Task: estimate the PBE+D4 result for the (100) surface of Ga3AsSb2 (space group I-4m2) (8.4 Å film).
Answer: calculated band gap 0.45 eV

Q: What does PET-OMat-S (machine-learned potential) give for FeB-type TiSi?
A: The formation energy is -0.77 eV/atom.
In the lab, it shows a formation enthalpy of -39.2 kcal/mol (orthorhombic).

Q: What does GGA-PBEsol give for In5Al2GaTe8 (space group C2, no. 5)?
A: The volume is 29.7 Å³/atom.

Q: What does r²SCAN give for a MgYTl(10-10) slab (space group P-62m, no. 189) (19.6 Å thick film)?
A: The work function is 3.50 eV.

Task: estimate the r²SCAN result for V_Ni (q = 0) in hexagonal perovskite RbNiCl3 (30-site supercell) (remark: not the ground state).
Answer: net spin moment of the cell 7.999 μB and largest spin moment on one atom 1.544 μB

Q: What does PBE+D3(BJ) give for Hf2ZrS6 (space group C2/m, no. 12)?
A: The calculated smallest direct gap is 0.990 eV.

Q: What does GGA-PBE give for Zr_i (q = 0) in HfZrTi2O8 (space group I-4, no. 82) (24-site supercell)?
A: The largest shift of a host atom is 0.495 Å.

Q: What does LDA give for a Sn2CGe(100) slab (space group Pmn2_1, no. 31) (5.8 Å thick film)?
A: The density of states within about 0.2 eV of the Fermi level is 0.643 states/eV per atom.

Task: estimate the r²SCAN result for W3Ge2Si4 (space group C2/m, no. 12).
Answer: density of states within about 0.4 eV of the Fermi level 0.135 states/eV per atom

Task: estimate the GGA-PBEsol result for a NaBiSe2(11-20) slab (space group R3m, no. 160) (9.8 Å thick film).
Answer: electron affinity 3.87 eV

Q: What does r²SCAN+D4 give for gamma-GaSe?
A: The hole mass (harmonic mean over directions) is 0.323 m_e.
In the lab, GaSe (phase not stated) shows a hole mass of 0.5 m_e (density-of-states, approximate value, p-type, Hall constant).

Task: estimate the GGA-PBEsol result for MgCd3S2Se2 (space group Cm, no. 8) (remark: doubtful).
Answer: static dielectric constant 9.6

Task: estimate the LAK result for a wurtzite ZnS(10-10) slab (space group P6_3mc, no. 186) (6.7 Å thick film).
Answer: ionization potential 6.38 eV
As measured, ZnS (phase not stated) has an ionisation energy of 7.5 eV.

Task: estimate the GGA-PBE result for an IrO2(100) slab (space group P4_2/mnm, no. 136) (4.5 Å thick film).
Answer: density of states within about 0.2 eV of the Fermi level 0.923 states/eV per atom

Q: What does r²SCAN+rVV10 give for Ti3CN2 (space group P-3m1, no. 164)?
A: The density of states within about 0.4 eV of the Fermi level is 0.334 states/eV per atom.

Task: estimate the r²SCAN result for C_N (site 6 of 6) in InGaN2 (space group Cm, no. 8) (substitution level 1/18).
Answer: lattice constant a 12.32 Å, lattice constant b 3.368 Å, lattice constant c 8.067 Å, mean distance from the doped site to its 4 nearest neighbours 2.092 Å and change in volume per atom 0.578 %

Task: estimate the GGA-PBE result for C_N (site 3 of 3) in BaSi6N8 (space group Imm2, no. 44) (substitution level 1/16).
Answer: lattice constant a 7.985 Å, lattice constant b 9.537 Å, lattice constant c 4.901 Å, mean distance from the doped site to its 2 nearest neighbours 1.777 Å and change in volume per atom 0.907 %

Q: What does SevenNet-0 (machine-learned potential) give for V_Co (q = 0) (next to 8 Co) in Co2Al (space group P-3m1, no. 164) (Al-rich limit, 36-atom supercell)?
A: The formation energy is 1.31 eV.

Q: What does GGA-PBEsol give for a sheet of ZnSiCl6?
A: The electron affinity is 3.63 eV.

Q: What does WC give for CdCuAl4O8 (space group F-43m, no. 216) (remark: doubtful: it includes the strain energy of another functional's geometry)?
A: The energy of mixing from CuAl2O4 and CdAl2O4 in the I41/amd structure is 17.29 meV/atom.

Q: What does PBE+D4 give for a (11-20)-oriented slab of LiInS2 (~8 Å thick, indexed on the ordered crystal's axes, outermost S replaced by Se)?
A: The ionization potential is 6.28 eV.

Q: What does GGA-PBEsol give for Sn2Si4C3Ge3 (space group P3m1, no. 156)?
A: The lattice constant a is 3.638 Å and the lattice constant c is 18.27 Å.

Q: What does GGA-PBEsol give for a nanosheet of C (space group R-3m, no. 166) (1 ML)?
A: The work function is 4.58 eV.
Experimentally, C (graphene monolayer, P63/mmc) has a work function of 4.65 eV (monolayer, ultraviolet photoemission spectroscopy).

Task: estimate the GGA-PBEsol result for Ga_Ge in Ba2ZnGe2O7 (space group P-42_1m, no. 113) (substitution level 1/4).
Answer: substitution energy 2.14 eV

Q: What does PBE+D3(BJ) give for In3GaSe2S2 (space group Pm, no. 6)?
A: The mean distance from Se to its 3 nearest neighbours is 2.612 Å and the mean distance from S to its 3 nearest neighbours is 2.493 Å.

Q: What does GGA-PBEsol give for AuAgIn (space group R3m, no. 160)?
A: The volume is 18.7 Å³/atom.

Q: What does PET-OMAD-S (machine-learned potential) give for the (100) surface of CdZn4S5 (space group I-4m2) (5.9 Å film)?
A: The surface energy is 0.52 J/m2.

Q: What does GGA-PBE give for the (010) surface of La2CdSi (space group Amm2) (9.1 Å film)?
A: The surface energy is 0.89 J/m2.

Q: What does r²SCAN+rVV10 give for a neutral Pb vacancy in a sheet of PbS (36-atom cell)?
A: The calculated widest gap near the Fermi level is 2.061 eV and the calculated gap between filled and empty levels is 0.000 eV.

Task: estimate the GGA-PBE result for V_Mg (q = 0) (site 1 of 3) in Mg6CdZnO8 (space group P4/mmm, no. 123) (32-site supercell).
Answer: mean outward shift of the defect site's first shell of neighbours 0.161 Å and largest shift of a host atom 0.219 Å

Q: What does LDA give for a NbW(001) slab (space group P2_1/m, no. 11) (21.2 Å thick film) (remark: doubtful: it includes the strain energy of another functional's geometry)?
A: The surface energy is 3.29 J/m2.

Task: estimate the r²SCAN result for Cu_i (q = 0) in Ge3C (space group P6_3mc, no. 186) (Ge-rich limit, 32-atom supercell) (remark: doubtful: it includes the strain energy of another functional's geometry).
Answer: formation energy 2.35 eV